Q: What does DFT-PBEsol give for monoclinic Ba4AgGe [C2/c]?
A: The a is 10.57 Å, the lattice parameter b is 14.95 Å and the length of lattice vector c is 7.708 Å.

Task: estimate the DFT-r2SCAN result for a Mg-for-Ga substitution in D03 Fe3Ga (1 in 8).
Answer: a 5.814 Å, avg. dopant–NN distance (8 neighbors) 2.543 Å and relative variation of the volume per atom 0.997 %

Q: What does DFT-PBEsol give for a Pt-for-Pd substitution in orthorhombic UPd2Si2 [Fmmm] (1 in 12)?
A: The a is 5.654 Å, the lattice parameter b is 5.663 Å, the length of lattice vector c is 10.24 Å, the avg. dopant–NN distance (4 neighbors) is 2.462 Å and the relative variation of the volume per atom is 0.042 %.

Q: What does DFT-PBEsol give for a Nb-for-Fe substitution in L10 NiFe [P4/mmm] (1 in 16)?
A: The a is 2.477 Å, the length of lattice vector c is 3.561 Å, the avg. dopant–NN distance (12 neighbors) is 2.540 Å and the relative variation of the volume per atom is 1.554 %.

Q: What does DFT-r2SCAN give for tetragonal Pt [I4/mmm]?
A: The a is 2.782 Å and the length of lattice vector c is 3.953 Å.

Task: estimate the DFT-r2SCAN result for a Ta-for-Cu substitution in CsCl-type PdCu (1 in 16).
Answer: a 2.993 Å, avg. dopant–NN distance (8 neighbors) 2.598 Å and relative variation of the volume per atom 1.304 %

Task: estimate the DFT-HSE06 result for monoclinic Ba2HfS4 [P2_1/m].
Answer: a 7.272 Å, lattice parameter b 7.079 Å and length of lattice vector c 8.835 Å

Task: estimate the DFT-r2SCAN result for hexagonal MgPbSSe [P-6m2].
Answer: a 3.947 Å, length of lattice vector c 13.94 Å, crystal density 6.049 g/cm^3, mean nearest-neighbour distance 2.818 Å and shortest interatomic contact 2.735 Å

Q: What does DFT-r2SCAN give for a Sr-for-Ca substitution in monoclinic CaO2 [C2/c] (1 in 18)?
A: The a is 7.105 Å, the lattice parameter b is 3.568 Å, the length of lattice vector c is 6.724 Å, the avg. dopant–NN distance (8 neighbors) is 2.507 Å and the relative variation of the volume per atom is 1.053 %.

Task: estimate the DFT-HSE06 result for Ir substituting for Lu in M-type LuTaO4 [C2/c] (1 in 4).
Answer: a 6.915 Å, lattice parameter b 10.90 Å, length of lattice vector c 4.954 Å, avg. dopant–NN distance (8 neighbors) 2.347 Å and relative variation of the volume per atom -1.429 %

Q: What does r2SCAN+D3(BJ) give for Cd substituting for In (site 3 of 3) in In3Ga3Se5Te [P3m1] (1 in 9)?
A: The a is 3.960 Å, the length of lattice vector c is 24.50 Å, the avg. dopant–NN distance (4 neighbors) is 2.656 Å and the relative variation of the volume per atom is -0.790 %.

Task: estimate the DFT-r2SCAN result for tetragonal Ta8Zn [I4/mmm].
Answer: a 9.638 Å, length of lattice vector c 3.419 Å, crystal density 15.82 g/cm^3, mean nearest-neighbour distance 2.828 Å and shortest interatomic contact 2.826 Å

Task: estimate the r2SCAN+D3(BJ) result for orthorhombic CoN2O2I [Pnma].
Answer: a 10.36 Å, lattice parameter b 3.828 Å and length of lattice vector c 12.48 Å
In experiments on it, a = 10.58, b = 3.86, c = 12.66 Å (diffraction, on the paper's own axes).

Task: estimate the DFT-r2SCAN result for a Tl-for-In substitution in monoclinic Mg2La3In [C2/m] (1 in 4).
Answer: a 5.591 Å, lattice parameter b 16.84 Å, length of lattice vector c 3.999 Å, avg. dopant–NN distance (8 neighbors) 3.428 Å and relative variation of the volume per atom 0.107 %

Task: estimate the DFT-r2SCAN result for orthorhombic TiVO4 [Pnc2].
Answer: a 4.833 Å, lattice parameter b 4.498 Å and length of lattice vector c 5.474 Å

Q: What does DFT-r2SCAN give for a Mo-for-Nb substitution in wolframite InNbO4 (1 in 4)?
A: The a is 4.862 Å, the lattice parameter b is 5.797 Å, the length of lattice vector c is 5.125 Å, the avg. dopant–NN distance (6 neighbors) is 1.985 Å and the relative variation of the volume per atom is -0.482 %.